Computed values

When MgScSbO$_5$ [P2$_1$/c] is calculated with r2SCAN+rVV10, the formation energy is -2.73 eV/atom.
When NiPtS$_2$ [P4$_2$/mmc] is calculated with r2SCAN+rVV10, the formation energy is -0.42 eV/atom.
When Mg$_3$HfO$_5$ [P$\bar{1}$] is calculated with r2SCAN, the formation energy is -3.21 eV/atom.
We ran r2SCAN on CrRu$_3$Al$_2$ [P$\bar{3}$m1] and found that its density is 8.56 g/cm³, its energy above competing phases is 34 meV/atom, its cohesive energy is 5.39 eV/atom and its states at Fermi level is 1.12 per eV per atom.
When Ag2CuPO4 [Cc] is calculated with r2SCAN+rVV10, the net magnetic moment is 0.00 μB/atom.
When SrSc$_2$O$_2$ [P1] (without spin polarization) is calculated with r2SCAN, the formation energy is -2.48 eV/atom.
When CoBr$_2$ [Pna2$_1$] is calculated with HSE06, the calculated band gap is 4.06 eV. As measured, CoBr2 (P-3m1) has a band gap of 3.0 eV (film, 1 layer, scanning tunnelling spectroscopy).
When Sr$_2$CrMn$_2$P$_2$O$_2$ [I4/mmm] is calculated with r2SCAN, the largest atomic moment is 3.68 μB, the magnetisation is 0.00 T and the lead of parallel spins over the best other order is -379 meV per magnetic atom.
We ran r2SCAN on a (102) slab of BaSO$_4$ [P4$_2$/mcm] and found that its ionization energy is 6.62 eV.
We ran r2SCAN+rVV10 on Zn4As2Se [P3m1] and found that its volume is 21.0 Å³/atom.
We ran r2SCAN on AgGa$_2$ZrO$_6$ [C2/c] and found that its formation energy is -2.07 eV/atom.
When a (110) slab of LiMn$_2$In [F$\bar{4}$3m] is calculated with r2SCAN, the surface energy is 1.14 J/m2.
We ran r2SCAN+rVV10 on ScIBr [R3m] and found that its formation energy is -1.52 eV/atom.
When a (100) slab of Cs$_6$CaSn$_8$ [Pa$\bar{3}$] is calculated with r2SCAN, the surface energy is 0.18 J/m2.
We ran r2SCAN, with a whole hole on LaCoC [P4$_2$/mmc] (element: Co, hole: whole) (remark: may be 1 to 2 eV off in a magnet with no gap) and found that its first inflection of the Co K edge with a whole hole is 7716.5 eV, its first peak of the Co K edge with a whole hole is 7718.2 eV and its tallest peak of the Co K edge with a whole hole is 7727.0 eV.
We ran r2SCAN+U on FePO$_4$ [P$\bar{1}$] and found that its formation energy is -1.91 eV/atom. As measured, FePO4 (heterosite, Pnma) has a formation enthalpy of -299.6 kcal/mol.
We ran PBEsol on Ti$_5$Co$_6$Ni$_2$Cu$_2$In$_5$ [I$\bar{4}$m2] and found that its volume is 13.8 Å³/atom.
We ran r2SCAN on Hf$_2$Ti$_3$Co$_8$In$_3$ [Pm$\bar{3}$m] and found that its shear modulus is 86 GPa and its Young's modulus is 218 GPa.
When Sr$_2$ZrSe$_4$ [P2$_1$/c] is calculated with r2SCAN, the formation energy is -1.98 eV/atom.
We ran r2SCAN on Sr$_4$ZnO$_5$ [Pmn2$_1$] and found that its density is 5.12 g/cm³, its energy above competing phases is 29 meV/atom and its cohesive energy is 4.97 eV/atom.
When Mn$_3$Ir$_2$Al [Fd$\bar{3}$m] is calculated with r2SCAN, the largest atomic moment is 3.97 μB, the magnetisation is 0.01 T, the size of the spin polarisation at Fermi level is 4 % and the lead of parallel spins over the best other order is -166 meV per magnetic atom.
When Zn2Ga3Ge5 [I4/mmm] is calculated with r2SCAN, the density is 5.80 g/cm³, the energy above competing phases is 242 meV/atom, the cohesive energy is 2.84 eV/atom and the states at Fermi level is 0.32 per eV per atom.
We ran r2SCAN on Zr$_3$O [R$\bar{3}$c] and found that its shear modulus is 65 GPa and its Young's modulus is 168 GPa.
When Ta$_{24}$Os$_5$Au$_3$ [P4/mmm] is calculated with r2SCAN, the shear modulus is 87 GPa and the Young's modulus is 234 GPa.
When KSr$_2$LaFe$_2$Os$_2$O$_{12}$ [P4/mmm] is calculated with r2SCAN+U, the bulk modulus is 184 GPa.
When NiCuCd$_2$Zn$_2$ [P4mm] is calculated with r2SCAN+rVV10, the density is 9.00 g/cm³, the energy above competing phases is 63 meV/atom, the cohesive energy is 2.58 eV/atom and the states at Fermi level is 0.32 per eV per atom.
We ran r2SCAN on Li3Sc4Cr3O6(CO3)6 [P-1] and found that its shear modulus is 40 GPa and its Young's modulus is 101 GPa.
We ran r2SCAN on a (110) slab of Ti$_4$MnIn$_2$Ga [Pmmm] and found that its surface energy is 1.46 J/m2.
We ran r2SCAN+U on NiScSbO$_5$ [Cc] and found that its net magnetic moment is 0.00 μB/atom.
When Sr$_4$Fe$_6$O$_{12}$Te [I$\bar{4}$3m] is calculated with r2SCAN, the largest atomic moment is 3.51 μB, the magnetisation is 0.00 T and the lead of parallel spins over the best other order is -448 meV per magnetic atom.
When Al3CrO6 [R32] is calculated with r2SCAN+U, the density is 4.32 g/cm³ and the energy above competing phases is 9 meV/atom.
When the (10-14) surface of La2MnAlSi2 [P-3m1] is calculated with r2SCAN, the surface energy is 1.02 J/m2.